First-principles data

Calculations on the MgTe3(100) surface (P-421m, no. 113) (7.8 Å thick layer) with HSE06 (remark: doubtful: the cells may differ in a second way, such as a distortion that only some of them made, so their differences needn't come from the stated change) yield an ionisation energy of 5.6 eV.
With r2SCAN+D3(BJ), we obtain for a sheet of Cu2SO4 (Fddd, no. 70) (2 ML) an ionisation energy of 5.2 eV.
Calculations on the (10-10) surface of wurtzite AlN (P63mc) (10.8 Å film) with PBEsol yield an ionisation energy of 5.7 eV. Experiment gives AlN (P63mc) an ionisation energy of 9.5 eV (air-exposed epitaxial film, unchanged after sputter and anneal, synchrotron ARUPS).
With HSE06@PBE, we obtain for a sheet of orthorhombic GeS (Pnma) (1 layer) an ionisation energy of 5.3 eV. In the lab, GeS (orthorhombic (GeS-type, Pnma)) shows an ionisation energy of 5.7 eV (photoemission).
Calculations on a sheet of WMoTe4 (Cm) (2 layers) with PBE+D3(BJ) (remark: doubtful) yield an ionisation energy of 4.7 eV.
Calculations on a sheet of hexagonal GaTe (P63/mmc) (3 layers) with LDA yield an ionisation energy of 5.0 eV. As measured, GaTe (C2/m) has an ionisation energy of 4.95 eV.
Calculations on a sheet of PbS with HSE06 yield an ionisation energy of 4.7 eV.
Calculations on the Ge4Si3C(11-20) surface (P3m1, no. 156) (9.4 Å thick layer) with LDA yield an ionisation energy of 4.8 eV.
With PBEsol+D3(BJ), we obtain for the ordered In0.5Ga0.5P(11-20) surface (P3m1, no. 156) (4.0 Å thick layer) an ionisation energy of 5.6 eV.
With LDA, we obtain for the Ga2AlPAs2(010) surface (Imm2, no. 44) (11.9 Å thick layer) an ionisation energy of 5.3 eV.
Calculations on the ordered Ga0.5Al0.5P(010) surface (Pmc21, no. 26) (6.7 Å thick layer) with PBEsol yield an ionisation energy of 5.5 eV.
With PBEsol, we obtain for a (11-20) film of GaAl2Sb3 (~9 Å thick ({110} of the parent cubic lattice), outermost Sb replaced by Bi) an ionisation energy of 4.3 eV.
With PBEsol, we obtain for the ordered Si0.5Ge0.5(010) surface (Imm2, no. 44) (5.9 Å layer with hydrogen surface passivation) an ionisation energy of 4.7 eV.
Calculations on the CdHgSSe(11-20) surface (P3m1, no. 156) (6.5 Å thick layer) with PBE yield an ionisation energy of 5.8 eV.
With LDA, we obtain for a sheet of 4H-SnSe2 (P63mc) (2 layers) an ionisation energy of 6.2 eV.
Calculations on the (010) surface of CdZnO2 (Pmn21) (18.3 Å film) with HSE03 yield an ionisation energy of 6.1 eV.